Computed values

compound; space group; theory; volume per atom [Å³ per atom]; lab value
Pd6AgZn; P4/mmm; r²SCAN; 15; -
orthorhombic Sc6Pd5Al; Cmmm; r²SCAN; 18; -
orthorhombic Mg2Pd3Zn3; Pmmm; r²SCAN; 15; -
CaRh12B6; R-3m; r²SCAN; 13; -
orthorhombic Mn2Co; Pnma; r²SCAN; 13; -
monoclinic Ti2TeS2; P21/m; r²SCAN; 22; -
tetragonal Rh3Cu4; I4/mmm; r²SCAN; 13; -
Zr8C4ON3; R-3m; r²SCAN; 13; -
Ca2ZnSb2; Cmc21; r2SCAN+rVV10; 28; -
monoclinic Nb8Sn2Ge; C2/m; r²SCAN; 18; -
La3AgSiTe7; P63; r2SCAN+rVV10; 32; -
Li4FeH6; Im-3m; r²SCAN; 9; -
CaFe2Ge3; Cmcm; r²SCAN; 17; -
orthorhombic BaCeW2N6; Amm2; r²SCAN; 14; -
trigonal KIrBeH6; P312; r²SCAN; 10; -
monoclinic Hg3GaBr; C2; r2SCAN+rVV10; 27; -
tetragonal LaSc2Pd; P4/mmm; r²SCAN; 24; -
Tl2InTiBr6; P-1; r2SCAN+U+rVV10; 33; -
tetragonal EuZn2Ge2; P4/nmm; r²SCAN; 20; -
tetragonal Ti2Fe2Rh2InAl; P-4m2; r²SCAN; 14; -
Ta4NiB; P4/mcc; r²SCAN; 14; -
tetragonal BaCuF4; I4/mcm; r²SCAN; 16; BaCuF4 (Cmc21): volume = 14.46 Å³/atom (diffraction)
monoclinic Ca2Rh2Sb; C2/c; r²SCAN; 22; -
orthorhombic Fr2SnBi2; Ibam; r2SCAN+rVV10; 50; -
cubic FePd7; Fm-3m; r²SCAN; 15; -
monoclinic K2NHS2O7; P21/c; r²SCAN; 15; volume = 14.99 Å³/atom (diffraction)
monoclinic Tl3InU2Se6; C2/m; r2SCAN+rVV10; 29; -
CeAsS; Pnma; r²SCAN; 23; -
orthorhombic Pb2FePuO8; Cmmm; r2SCAN+U; 13; -
orthorhombic LaPtZn2Ge; Imm2; r²SCAN; 19; -
shandite-type Ni3Pb2Se2; -; r²SCAN; 19; volume = 18.59 Å³/atom (diffraction)
tetragonal PrNiSb2; P4/nmm; r²SCAN; 24; -